Computed values

DFT-r2SCAN gives the (001) surface plane of Sr2MgMn2P2O2 [I4/mmm] (remark: may be polar) a specific surface energy of 1.48 J m⁻².
r²SCAN+rVV10 gives CuTi2SbO6 [P-1] an enthalpy of formation of -2.42 eV/atom.
DFT-r2SCAN gives Ti8MnCu7 [P4mm] an elastic shear modulus of 54 GPa and a Young modulus of 143 GPa.
r²SCAN+rVV10 gives NbCuSiSb [P4mm] a V/N of 16.4 A^3/atom.
DFT-r2SCAN gives NiAs-type MnSe [P63/mmc] a V/N of 19.7 A^3/atom. Experimentally, MnSe (P63mc) has a volume of 24.70 Å³/atom (diffraction).
DFT-r2SCAN gives LaGaO3 [P4/mbm] a total magnetic moment per atom of 0.00 μB per atom.
DFT-r2SCAN predicts that YMoAlC [I4mm] has an enthalpy of formation of -0.20 eV/atom.
DFT-r2SCAN gives TiSi2N4 [R-3] a D_calc of 3.31 g/cc, a decomposition energy ΔEd (compound minus competing phases) of 104 meV atom⁻¹ and an E_coh of 6.06 eV/atom.
r²SCAN+U gives Zn2Ni2O3(O2) [R-3m] a V/N of 9.6 A^3/atom.
r²SCAN+rVV10 gives Cu2Ta2Se5 [P21] an enthalpy of formation of -0.69 eV/atom.
the RPA on formation and cohesion (on r²SCAN's orbitals) gives ZrTe [I4_1md] (remark: from hcp Zr) an E_f (RPA) of -1.05 eV/atom.
r²SCAN+rVV10 gives BiAuHfTe4 [Pmn2_1] a computed band-gap energy of 0.36 eV.